Compound; Symmetry; Theory; Remark; Result; experiment
TaNbSe5; Cmcm, orthorhombic; PBEsol; -; calculated energy gap 0.00 eV; -
wurtzite zinc telluride; P6_3mc, hexagonal; r²SCAN; without LO-TO splitting; highest phonon wavenumber at q = 0 (without LO–TO splitting) 176 cm⁻¹; ZnTe (zinc blende, F-43m): highest zone-centre phonon = 177 cm⁻¹ (single crystal, 300 K, off-resonance Raman)